NiPS3 (C2/m): theory against experiment

Curie-Weiss temperature
- measured: -712 K
- calculated, DFT-r2SCAN: -158 K

Band gap
- measured: 1.8 eV (monoclinic layered, single crystal, spectroscopic ellipsometry)
- measured: 1.6 eV (optical gap, monoclinic)
- calculated, GLLB-SC, on the r2SCAN+rVV10 structure: 2.21 eV
- calculated, PBE0, on the r2SCAN+rVV10 structure: 3.68 eV
- calculated, DFT (LDA): 0.25 eV
- calculated, mBJ, on the r2SCAN+rVV10 structure: 2.26 eV
- calculated, PBE0: 3.36 eV
- calculated, r2SCANh, on the r2SCAN+rVV10 structure: 2.66 eV
- calculated, PBE+U: 2.05 eV
- calculated, vdW-DF2: 0.79 eV
- calculated, HSEsol: 2.67 eV
- calculated, LAK: 2.03 eV
- calculated, DFT-HSE06: 2.94 eV
- calculated, SCAN: 1.60 eV
- calculated, DFT-PBE: 0.66 eV
- calculated, B3LYP, on the r2SCAN+rVV10 structure: 3.00 eV

Highest zone-center phonon (calculated without LO-TO splitting)
- measured: 589.6 cm⁻¹ (monoclinic layered, single crystal, 4 K, Raman scattering)
- measured: 588 cm⁻¹ (monoclinic layered, Raman spectroscopy)
- measured: 588.4 cm⁻¹ (monoclinic layered, single crystal, 300 K, Raman)
- calculated, r2SCAN+rVV10: 574 cm⁻¹
- calculated, rVV10: 530 cm⁻¹

Debye temperature
- measured: 210 K (layered van der Waals honeycomb, single crystal, calorimetric, specific heat)
- calculated, r2SCAN+rVV10: 347 K